Computed values

r2SCAN run on Fe2CuGe2 [Pmma], (001) facet finished: surface energy per unit area = 1.62 J/m²
r2SCAN run on Pt3ZnB [R-3m], (01-18) facet finished: surface energy per unit area = 1.48 J/m²
r²SCAN+rVV10 run on MgBe2P2 [P-3m1] finished: V/N = 14.2 Å³/atom
strained cells' levels (r²SCAN, without spin-orbit coupling) run on Mg2HgS3 [Cmc21], temperature: 600, bands: hse06, carriers: electrons, doping: 19 finished: CBM deformation potential E_def = 3.0 eV
r2SCAN run on BiTi2O2 [I4/mmm] finished: V/N = 14.8 Å³/atom
HSE06 run on CaGa10O16 [R3m] finished: theoretical band gap in the presence of spin-orbit coupling = 3.75 eV
Boltzmann equation in r²SCAN, with Te's mass set to 79 run on Cu2Al2Te3S [C2], temperature: 300, mass of: Te, mass: 79.0 finished: directionally averaged κ_L at room temperature from the r2SCAN phonon BTE with one element's mass altered = 5.95 W/(m K), maximum directional κ_L at room temperature from the r2SCAN phonon Boltzmann transport equation with one element's mass modified = 6.64 W/(m K), smallest principal component of the lattice thermal conductivity tensor at room temperature from the Boltzmann transport equation with r²SCAN and a modified mass for one element = 5.29 W/(m K), lattice thermal conductivity anisotropy κ_max/κ_min at room temperature with one element's mass changed (BTE, r2SCAN) = 1.25, isotopically pure average lattice thermal conductivity at room temperature (r2SCAN, BTE, one element's mass changed) = 5.99 W/(m K), mean fractional linewidth ⟨Γ/ω⟩ at room temperature from the phonon BTE (r2SCAN, one element assigned a different mass) = 1.95 %
r2SCAN run on ScTi2N3 [P-3m1] finished: Allen-Dynes logarithmic average frequency ω_ln calculated with the r2SCAN functional = 34.4 meV, intrinsic London penetration depth calculated with r²SCAN = 48 nm, intrinsic coherence length ξ_0 from r²SCAN = 101 nm, Fermi-surface variation of the superconducting energy gap Δ calculated with r2SCAN = 40 %, λ⟨ω²⟩ (r2SCAN) = 1081 meV², superconducting thermodynamic critical field B_c at T = 0 K = 52 mT
r²SCAN with independent particles and r²SCANh's gap, at long wavelengths run on kesterite-type Cu2ZnGeS4, gap: own, wavelength: 589, thickness: 500 finished: long-wavelength refractive index (IPA) = 2.689, long-wavelength birefringence in the independent-particle approximation = 0.015 [lab value: refractive index = 2.65 (at 886 nm, variable-angle spectroscopic ellipsometry)]
r2SCAN run on CaMgCu10 [Pmmm] finished: ΔE_f = -0.06 eV per atom
r²SCAN+U run on Ca2NiTeO6 [P21/c] finished: bulk modulus = 151 GPa
r2SCAN run on Ca3MoO6 [P21/c] finished: theoretical Kane parameter E_p for the transition across the lowest direct bandgap = 0.20 eV
isotropic Eliashberg theory in r²SCAN run on TiZnGa2 [P4/mmm] finished: r2SCAN-based isotropic Migdal–Eliashberg critical temperature corrected for spin-orbit interaction where applicable = 0.0 K
Boltzmann equation in r²SCAN run on half-Heusler ScRhTe finished: wave-like tunneling fraction of the lattice thermal conductivity at room temperature from the Boltzmann transport equation with r2SCAN = 0.26 %, anisotropy factor κ_lat(max)/κ_lat(min) at room temperature from the BTE with the r2SCAN meta-GGA = 1.00, κ_lat along the lowest-conductivity axis (T = 300 K, BTE, r²SCAN) = 13.13 W/(m K), average relative linewidth ⟨Γ/ω⟩ at room temperature from the r2SCAN phonon Boltzmann equation = 0.49 %, mean κ_lat at room temperature obtained by solving the phonon Boltzmann equation with r2SCAN force constants = 13.13 W/(m K)
linear response in r²SCAN run on NaScRh2 [Fm-3m], spin-orbit: if heavy finished: EPC constant λ (r2SCAN, SOC-corrected where applicable) = 0.18
r²SCAN+rVV10 run on NdW6Te8 [R-3] finished: crystallographic density D_x = 10.05 g/cm³, energy relative to the most stable decomposition products = 142 meV/atom, total DOS at the Fermi energy = 0.55 per eV per atom
r2SCAN run on Zn3Mo2O9 [P21/m] finished: V/N = 14.6 Å³/atom [lab value: volume = 14.68 Å³/atom (diffraction)]
r2SCAN run on SrCdGa [C2/m] finished: r2SCAN electron-phonon resistivity at room temperature in the lowest-resistivity direction = 30.89 μΩ·cm
a switching path (energies and Berry phases in r²SCAN) run on LiYMgWO6 [P21] finished: intrinsic coercive field = 26.0 MV/cm
r²SCAN+rVV10 run on TlAsO4 [I41/a], (112) facet finished: surface energy per unit area = 1.02 J/m²
r2SCAN run on Zr3AlO [Pm-3m] (remark: the magnetic order is undecided) finished: magnetization M = 0.15 μB/atom
derived from AMSET without the carriers' screening of phonons (r²SCAN's bands fitted to HSE06's, with spin-orbit coupling), and from the phonons' Boltzmann equation (r²SCAN) run on K2Mg3SiP4 [C222] finished: peak p-type ZT at 900 K with the lattice thermal conductivity scaled from 300 K = 0.526
r²SCAN+rVV10 run on Pt2Ge3 [Pnma] finished: modulus of elasticity in shear = 66 GPa, Young's modulus = 172 GPa
strained cells' levels (r²SCAN, without spin-orbit coupling) run on AuAsS [Pca21] finished: CBM deformation potential E_def = 2.2 eV
r2SCAN run on Ca5Sn2As6 [Pbam] finished: theoretical Kane parameter E_p for the transition across the lowest direct bandgap = 1.56 eV
r2SCAN run on Ca2ZrO4 [P4122] finished: bulk modulus = 119 GPa
r2SCAN run on TiHg [P4/mmm], (211) facet finished: E_vac − E_F = 3.97 eV
r²SCAN+rVV10 run on monoclinic SiP2O7 finished: bulk modulus = 70 GPa
HSE06 run on PbPo [Fm-3m] finished: theoretical lowest direct bandgap = 0.65 eV, theoretical band gap in the presence of spin-orbit coupling = 0.00 eV
r2SCAN run on BaAg4Ga2 [Cmmm] finished: crystallographic density D_x = 7.73 g/cm³, energy relative to the most stable decomposition products = 25 meV/atom, energy of cohesion = 2.97 eV per atom, total DOS at the Fermi energy = 0.37 per eV per atom
phonons alone in r²SCAN, at 300 K run on Y3Si2 [P4/mbm] finished: electron mean free path λ at room temperature (r2SCAN, with any SOC correction) = 2.6 nm, r2SCAN electron-phonon resistivity at room temperature, SOC-corrected where applicable = 93.98 μΩ·cm
r²SCAN+rVV10 run on CdZn4Te5 [I-4] finished: crystallographic density D_x = 5.74 g/cm³, energy relative to the most stable decomposition products = 4 meV/atom, energy of cohesion = 2.58 eV per atom